Calculated properties

We ran r2SCAN on the Ta-Cr compound Ta₃Cr₅ [Cmmm] and found that its lattice constant a is 6.051 Å, its unit cell dimension b is 8.599 Å, its cell length c is 4.250 Å, its crystal density is 12.06 g/cm^3, its average nearest-neighbor distance is 2.594 Å and its smallest first-neighbour distance of chromium is 2.579 Å.
We ran r2SCAN on MgPb₃Se₂Te₂ [Cmmm] and found that its lattice constant a is 8.780 Å, its unit cell dimension b is 12.59 Å, its cell length c is 4.363 Å, its crystal density is 7.293 g/cm^3 and its average nearest-neighbor distance is 3.050 Å.
When ordered Ir₂Te₁.₂₅S₁.₇₅ [P1] (biaxially strained by -2.4% in the (001) plane) is calculated with r2SCAN, the lattice constant a is 6.254 Å, the unit cell dimension b is 6.417 Å, the cell length c is 9.095 Å, the crystal density is 10.92 g/cm^3, the average nearest-neighbor distance is 2.409 Å and the smallest first-neighbour distance of tellurium is 2.464 Å.
When Y₃P₂Bi [P3̄m1] (under 1 GPa) is calculated with r2SCAN, the lattice constant a is 4.102 Å, the cell length c is 20.71 Å, the crystal density is 5.918 g/cm^3, the average nearest-neighbor distance is 2.880 Å, the smallest first-neighbour distance of phosphorus is 2.819 Å and the largest P–ligand distance in the first coordination shell is 2.878 Å.
When silver selenide (AgSe) [I4/m] is calculated with r2SCAN, the lattice constant a is 8.719 Å, the cell length c is 5.229 Å, the crystal density is 6.244 g/cm^3, the average nearest-neighbor distance is 2.549 Å, the smallest first-neighbour distance of silver is 2.549 Å and the largest Ag–ligand distance in the first coordination shell is 2.666 Å.
When the Ta-Mn-Ni compound Ta₅Mn₄Ni [P4/mmm] (under 16 GPa) is calculated with r2SCAN, the lattice constant a is 2.996 Å, the cell length c is 14.92 Å, the crystal density is 14.67 g/cm^3 and the average nearest-neighbor distance is 2.586 Å.
As measured, C4N5S3 (P-1) has a = 4.446, b = 8.407, c = 9.671 Å (single crystal, 293 K, single-crystal X-ray diffraction, on the paper's own axes). We ran r²SCAN+D3(BJ) on C₄N₅S₃ [P1̄] and found that its lattice constant a is 4.154 Å, its unit cell dimension b is 8.401 Å, its cell length c is 9.914 Å, its crystal density is 2.193 g/cm^3, its average nearest-neighbor distance is 1.427 Å and its smallest first-neighbour distance of sulfur is 1.620 Å.
We ran r2SCAN on the Rh-Co-Ni-Ga compound RhCo₃Ni₂Ga₆ [I4/mmm] (biaxially strained by +3% in the (110) plane) and found that its lattice constant a is 4.091 Å, its cell length c is 17.98 Å, its crystal density is 9.017 g/cm^3, its average nearest-neighbor distance is 2.527 Å, its smallest first-neighbour distance of cobalt is 2.523 Å and its largest Co–ligand distance in the first coordination shell is 2.561 Å.
We ran r2SCAN on ordered In₀.₃₇₅Ga₀.₅Al₀.₁₂₅As [Pm] (biaxially strained by +2% in the (010) plane) and found that its lattice constant a is 6.925 Å, its unit cell dimension b is 4.066 Å, its cell length c is 14.54 Å, its crystal density is 5.071 g/cm^3, its average nearest-neighbor distance is 2.510 Å and its smallest first-neighbour distance of indium is 2.603 Å.
When ordered Li₂Sn₀.₅Si₀.₅S₃ [P1] (+3% axial strain in the [100] direction) is calculated with HSE06, the lattice constant a is 6.681 Å, the unit cell dimension b is 6.708 Å, the cell length c is 6.779 Å, the crystal density is 2.414 g/cm^3, the average nearest-neighbor distance is 2.265 Å and the smallest first-neighbour distance of sulfur is 2.078 Å.
We ran r2SCAN on Zn4SSe3 [Amm2] (-1.5% uniaxial strain along [010]) and found that its lattice constant a is 3.957 Å, its unit cell dimension b is 7.795 Å, its cell length c is 11.29 Å, its crystal density is 5.061 g/cm^3, its average nearest-neighbor distance is 2.387 Å and its smallest first-neighbour distance of sulfur is 2.345 Å.
We ran HSE06+D3 on CH₅NS₂ [Pc] (under 4 GPa) and found that its lattice constant a is 3.777 Å, its unit cell dimension b is 5.183 Å, its cell length c is 9.956 Å, its crystal density is 1.622 g/cm^3 and its average nearest-neighbor distance is 1.184 Å.
When aluminum bismuth sulfide (AlBiS) [Cmc2₁] (biaxially strained by -1% in the (001) plane) is calculated with r2SCAN, the lattice constant a is 3.417 Å, the unit cell dimension b is 15.27 Å, the cell length c is 6.258 Å, the crystal density is 5.454 g/cm^3, the average nearest-neighbor distance is 2.427 Å and the smallest first-neighbour distance of aluminum is 2.269 Å.
We ran r²SCAN+rVV10 on PdS₂Br₆ [P1̄] (under 8 GPa) and found that its lattice constant a is 3.659 Å, its cell length c is 8.214 Å, its crystal density is 5.355 g/cm^3, its average nearest-neighbor distance is 2.255 Å, its smallest first-neighbour distance of sulfur is 2.172 Å and its largest S–ligand distance in the first coordination shell is 2.278 Å.
When the Ta-Nb-Ir-Al compound Ta₂NbIr₃Al₃ [Amm2] is calculated with r2SCAN, the lattice constant a is 2.925 Å, the unit cell dimension b is 12.88 Å, the cell length c is 7.442 Å, the crystal density is 13.18 g/cm^3 and the average nearest-neighbor distance is 2.663 Å.
We ran r2SCAN on SrCa5Pt3Li3 [Cm] (at 1 GPa) and found that its lattice constant a is 7.350 Å, its unit cell dimension b is 12.74 Å, its cell length c is 7.423 Å, its crystal density is 4.529 g/cm^3, its average nearest-neighbor distance is 2.745 Å and its smallest first-neighbour distance of lithium is 2.429 Å.
Measurements on In2Ge2O7 (C2/m) find a = 6.647, b = 8.773, c = 4.918 Å (300 K, X-ray diffraction, on the paper's own axes). When thortveitite-type indium germanate [C2/m] is calculated with HSE06, the lattice constant a is 6.682 Å, the unit cell dimension b is 8.847 Å, the cell length c is 4.950 Å, the crystal density is 5.662 g/cm^3 and the interaxial angle β in the conventional cell is 102.6 degrees.
When AgCuO2 [P21/c] is calculated with r2SCAN, the lattice constant a is 5.825 Å, the unit cell dimension b is 3.269 Å, the cell length c is 5.120 Å, the crystal density is 7.300 g/cm^3, the average nearest-neighbor distance is 1.933 Å and the interaxial angle β in the conventional cell is 108.4 degrees.
We ran r2SCAN on CSi₅ [C222] (biaxially strained by +1.5% in the (010) plane) and found that its lattice constant a is 5.136 Å, its unit cell dimension b is 14.98 Å, its cell length c is 5.193 Å, its crystal density is 2.534 g/cm^3, its average nearest-neighbor distance is 2.115 Å and its smallest first-neighbour distance of silicon is 2.009 Å.
Experimentally, USb2 (P4/nmm) has a = 4.272, c = 8.741 Å (X-ray powder diffraction) and a density of 10.04 g/cm³ (tetragonal). We ran PBEsol on USb2 [P4/nmm] and found that its lattice constant a is 4.254 Å, its cell length c is 8.511 Å, its crystal density is 10.39 g/cm^3 and its average nearest-neighbor distance is 3.050 Å.
When the V-Ga compound V₅Ga₄ [I4/mmm] (biaxially strained by +2.25% in the (001) plane) is calculated with r2SCAN, the lattice constant a is 8.780 Å, the cell length c is 3.328 Å, the crystal density is 6.908 g/cm^3, the average nearest-neighbor distance is 2.580 Å, the smallest first-neighbour distance of vanadium is 2.552 Å and the largest V–ligand distance in the first coordination shell is 3.022 Å.
As measured, unstrained Ni3In2Se2 (R-3m) has a = 5.43, c = 14.24 Å (295 K, powder XRD). When Ni₃In₂Se₂ shandite (biaxially strained by +2% in the (0001) plane) is calculated with r2SCAN, the lattice constant a is 5.531 Å, the cell length c is 13.95 Å, the crystal density is 7.601 g/cm^3, the average nearest-neighbor distance is 2.416 Å, the smallest first-neighbour distance of nickel is 2.265 Å and the largest Ni–ligand distance in the first coordination shell is 2.265 Å.
In the lab, C10H6N4O4 (Fmmm) shows a = 6.117, b = 8.97, c = 17.25 Å (293 K, diffraction, on the paper's own axes). When C₁₀H₆N₄O₄ [Fmmm] (under 1 GPa) is calculated with r²SCAN+D3(BJ), the lattice constant a is 5.728 Å, the unit cell dimension b is 8.797 Å, the cell length c is 17.11 Å, the crystal density is 1.896 g/cm^3, the average nearest-neighbor distance is 1.179 Å and the smallest first-neighbour distance of nitrogen is 1.054 Å.
We ran HSE06 on indium aluminum phosphide (InAl₆P₇) [R3m] (+2% axial strain in the [112̄0] direction) and found that its lattice constant a is 3.910 Å, its cell length c is 66.89 Å, its crystal density is 2.741 g/cm^3, its average nearest-neighbor distance is 2.376 Å, its smallest first-neighbour distance of aluminum is 2.353 Å and its largest Al–ligand distance in the first coordination shell is 2.402 Å.
When yttrium titanium nitride (YTi₂N₃) [I4/mmm] (biaxially strained by +1% in the (001) plane) is calculated with r2SCAN, the lattice constant a is 3.224 Å, the cell length c is 13.24 Å, the crystal density is 5.468 g/cm^3, the average nearest-neighbor distance is 2.093 Å, the smallest first-neighbour distance of yttrium is 2.280 Å and the largest Y–ligand distance in the first coordination shell is 2.339 Å.
We ran r2SCAN on titanium cobalt nickel silicide (Ti₂CoNiSi₂) [R3m] (biaxially strained by +1% in the (0001) plane) and found that its lattice constant a is 3.892 Å, its cell length c is 20.07 Å, its crystal density is 5.101 g/cm^3, its average nearest-neighbor distance is 2.352 Å, its smallest first-neighbour distance of nickel is 2.351 Å and its largest Ni–ligand distance in the first coordination shell is 2.400 Å.
In the lab, unstrained Zn3Sb2 (phase not stated) shows a density of 6.3 g/cm³. We ran r2SCAN on trizinc diantimonide [C2/m] (biaxially strained by +2.4% in the (010) plane) and found that its lattice constant a is 16.91 Å, its unit cell dimension b is 4.390 Å, its cell length c is 7.806 Å, its crystal density is 5.552 g/cm^3, its average nearest-neighbor distance is 2.587 Å and its smallest first-neighbour distance of antimony is 2.589 Å.
We ran PBEsol on the Co-Ni-Ag compound Co₂NiAg₃ [P3m1] and found that its lattice constant a is 2.686 Å, its cell length c is 13.17 Å, its crystal density is 10.10 g/cm^3, its average nearest-neighbor distance is 2.585 Å, its smallest first-neighbour distance of nickel is 2.382 Å and its largest Ni–ligand distance in the first coordination shell is 2.702 Å.
In the lab, MgMoN2 (P63/mmc) shows a = 2.924 Å (powder XRD). When magnesium molybdenum nitride (MgMoN₂) [P6₃/mmc] is calculated with HSE06, the lattice constant a is 2.893 Å, the cell length c is 10.49 Å, the crystal density is 6.475 g/cm^3, the average nearest-neighbor distance is 2.113 Å, the smallest first-neighbour distance of magnesium is 2.145 Å and the largest Mg–ligand distance in the first coordination shell is 2.145 Å.
We ran r2SCAN on Ba2LaIrO6 [C2/m] (+1% biaxial strain in the (001) plane) and found that its lattice constant a is 10.59 Å, its unit cell dimension b is 6.097 Å, its cell length c is 6.083 Å, its crystal density is 7.326 g/cm^3, its average nearest-neighbor distance is 2.173 Å and its smallest first-neighbour distance of oxygen is 1.975 Å.
We ran PBEsol on the Ho-Co-Cu compound HoCo₃Cu₂ [P6/mmm] and found that its lattice constant a is 4.827 Å, its cell length c is 3.987 Å, its crystal density is 9.677 g/cm^3 and its average nearest-neighbor distance is 2.482 Å.
We ran r2SCAN on lithium titanium niobium oxide (Li₂Ti₃NbO₈) [P4₃32] and found that its lattice constant a is 8.469 Å, its crystal density is 4.138 g/cm^3 and its average nearest-neighbor distance is 2.005 Å.